delafossite PdCoO2 (R-3m, rhombohedral) (+1.5% uniaxial strain parallel to [1-100]) was studied in HISS (remark: without LO-TO splitting), where its top zone-centre optical mode equals 788 cm^-1. Experiment gives unstrained PdCoO2 (delafossite, R-3m) a highest zone-centre phonon of 730 cm⁻¹ (single crystal). Within hybrid DFT (HSE06), HgCd4Se4Te (Imm2) (remark: without LO-TO splitting) is found to have a top zone-centre optical mode of 187 cm^-1. Within DFT-PBEsol, Co2MnNiB2 (Fmm2) (+2.25% shear strain between [001] and [100]) (remark: without LO-TO splitting) is found to have a top zone-centre optical mode of 563 cm^-1. Mg4SeTe3 (R3m) was studied in hybrid DFT (HSE06) (remark: without LO-TO splitting), where its top zone-centre optical mode equals 307 cm^-1. MoPd4 (I4/m) (+2% biaxial strain in the (001) plane) was studied in SevenNet-l3i5 (machine-learned potential) (remark: without LO-TO splitting), where its top zone-centre optical mode equals 185 cm^-1. Within DFT-PBEsol, triclinic AgGaCl3Br (P1, triclinic) (+2% uniaxial strain parallel to [100]) (remark: without LO-TO splitting) is found to have a top zone-centre optical mode of 353 cm^-1. Within DFT (r2SCAN), orthorhombic Ta2Nb2AsN3 (Pmm2, orthorhombic) (remark: without LO-TO splitting) is found to have a top zone-centre optical mode of 547 cm^-1. AlB7N8 (P3m1) (+1% biaxial strain in the (0001) plane) was studied in DFT-PBEsol (remark: without LO-TO splitting), where its top zone-centre optical mode equals 1250 cm^-1.